MAB phase Mn2AlB2 (Cmmm): theory against experiment

Poisson's ratio. Calculations give 0.12 with r2SCAN. Experiment gives 0.19 (polycrystal, 97.2% dense, 300 K).

Volume. Calculations give 9.59 Å³/atom with the RPA on the volume (on r2SCAN's orbitals), 9.59 Å³/atom with r2SCAN and 9.51 Å³/atom with r2SCAN+rVV10. In the lab it is 9.35 Å³/atom (diffraction).

Band gap. Calculations give 0.00 eV with r2SCAN+rVV10 and 0.00 eV with r2SCAN. In the lab it is 0 eV (metallic, no gap).